rhombohedral AsGaSe₂Te (R3m)
functional: PBEsol+D3(BJ)
average volume per atom: 22 Å^3/atom

B1 CsF, (001) in-plane biaxial strain of +1%
functional: GW (G₀W₀@PBE)
calculated direct gap Eg,dir: 8.497 eV

Ag2PbAsI (P3m1), +1.5% biaxial strain in the (0001) plane
functional: DFT (PBE)
average volume per atom: 29 Å^3/atom

monoclinic MgZn₂O₃ (Cm), uniaxial [100] strain of +0.8%
functional: DFT (PBE)
lattice parameter along the a axis: 12.03 Å
unit cell dimension b: 3.292 Å
lattice constant c: 7.733 Å
D_calc: 4.550 g/cm3
mean NN distance: 1.993 Å
minimum first-shell distance around Mg: 1.979 Å

trigonal CrTiNbN₃ (P-3m1), uniaxial [0001] strain of +3.6%
functional: rSCAN
mean density of states in a window of roughly ±0.4 eV centred on EF: 0.405 states/eV per atom
spin polarisation near the Fermi level: 4.55 %
highest spin magnetic moment among all atomic sites: 2.614 μB

tetragonal Fe₅Co₄Pt (P4/mmm)
functional: DFT (PBEsol)
spin polarisation near the Fermi level: -56.71 %
highest spin magnetic moment among all atomic sites: 2.791 μB

rhombohedral Hf₂Ta₃V₂C₇ (R3m), (0001) biaxial strain, ε∥ = +2.4%, ε⊥ = 0
functional: DFT (PBEsol)
mean NN distance: 2.217 Å
minimum first-shell distance around Hf: 2.264 Å
distance from Hf to its farthest first-shell neighbor: 2.329 Å

bcc Fe (Im-3m)
functional: r²SCAN+rVV10
average volume per atom: 12 Å^3/atom
measured: volume 11.77 Å³/atom (300 K, diffraction)

rhombohedral IrCu (R-3m)
functional: DFT (PBEsol)
mean density of states in a window of roughly ±0.2 eV centred on EF: 1.168 states/eV per atom
Fermi-surface average of vF: 3.659 10⁵ m/s

orthorhombic BaTiO₃ (Amm2), (001) in-plane biaxial strain of -1.2%
functional: DFT (PBEsol)
total energy per atom referenced to zero strain: 4.430 meV/atom
average in-plane stress (σxx + σyy)/2 (tensile > 0): -4.440 GPa

Cd4HgSe5 (Imm2), on the lattice of Cd4HgS5
functional: HSE06@PBE
calculated E_gap: 1.3 eV

hexagonal LaCo₃Si₂ (P6/mmm)
functional: SevenNet-l3i5 (machine-learned potential)
average volume per atom: 15 Å^3/atom

trigonal WMoN₂ (P-3m1), (10-10) in-plane biaxial strain of +2%
functional: MACE-MPA-0 (machine-learned potential)
average volume per atom: 10 Å^3/atom

rhombohedral GaP (R-3m)
functional: PBE+D3
E_form: -0.3 eV per atom
measured: GaP (sphalerite, F-43m): formation enthalpy -24.4 kcal/mol (298 K, dissociation pressure)

Sn6O (P-31c)
functional: PBE+D2
mean density of states in a window of roughly ±0.4 eV centred on EF: 0.478 states/eV per atom

trigonal Na₂SO (P31m), (0001) in-plane biaxial strain of +1%
functional: PBE0@PBE
calculated direct gap Eg,dir: 3.651 eV

monoclinic Sc₂InGaN₄ (P2/m)
functional: SevenNet-l3i5 (machine-learned potential)
average volume per atom: 12 Å^3/atom

cubic NaPF₆ (Fm-3m)
functional: rev-vdW-DF2
electron effective mass: 0.67 m₀

monoclinic MgZnO₂ (Cm)
functional: rigid-ion Morse (force field)
lowest optical phonon frequency at Γ (imaginary shown as negative): 120.9 cm⁻¹

monoclinic SnGe₃Se₄ (Pm), (001) in-plane biaxial strain of +1.5%
functional: GLLB-SC
calculated direct gap Eg,dir: 1.510 eV

Li6SiMoO8 (Pm)
functional: PBE0@PBE
calculated E_gap: 5.4 eV

tetragonal LuBiAl₂O₆ (P4/mmm)
functional: DFT (PBE)
calculated E_gap: 2.6 eV

monoclinic Hg₄SSe₃ (Pm)
functional: PET-MAD-S 1.6+D3(BJ) (machine-learned potential)
bulk modulus B: 51 GPa

monoclinic Na₂CaSnO₄ (C2/m), (010) in-plane biaxial strain of +1.6%
functional: mBJ
remark: doubtful: the gap is so narrow that the bands may be crossed or inverted
calculated direct gap Eg,dir: 0.065 eV

monoclinic In₂GaSb₃ (Cc)
functional: DFT-LDA
remark: doubtful: it includes the strain energy of another functional's geometry
E_form: -0.1 eV per atom

rhombohedral LiNbO₃ (R3), R3-ordered, unlike-pair fraction 43%
functional: DFT (PBEsol)
D_calc: 4.322 g/cm3
mean NN distance: 1.862 Å
lattice parameter along the a axis: 5.210 Å
lattice constant c: 28.99 Å
measured: LiNbO3 (R3c): density 4700 kg/m³ (single crystal, trigonal 3m)

monoclinic Sn₃GeO₄ (Cm)
functional: rVV10
average volume per atom: 18 Å^3/atom

trigonal Cd₂SeTe (P3m1), (0001) in-plane biaxial strain of +2.4%
functional: PBE+D3(BJ)
calculated E_gap: 0.2 eV

tetragonal SiGe₂C (P-4m2), uniaxial [100] strain of +0.5%
functional: DFT (PBE)
mean density of states in a window of roughly ±0.2 eV centred on EF: 0.052 states/eV per atom
total energy per atom referenced to zero strain: 0.217 meV/atom
σ (uniaxial, tension positive): 0.843 GPa

rocksalt SnSe (Fm-3m), uniaxial [001] strain of +1.5%
functional: DFT-LDA
total energy per atom referenced to zero strain: 2.779 meV/atom
σ (uniaxial, tension positive): 2.169 GPa

Cu2InAlO4 (P-3m1)
functional: MACE-MPA-0 (machine-learned potential)
arithmetic mean of the Voigt and Reuss shear moduli: 42.74 GPa
Hill-averaged Young's modulus: 115.6 GPa
c11: 172.8 GPa
c12: 81.48 GPa
c13: 87.93 GPa
c33: 378.5 GPa

matlockite-type BaFI (P4/nmm)
functional: DFT (PBEsol)
calculated E_gap: 3.7 eV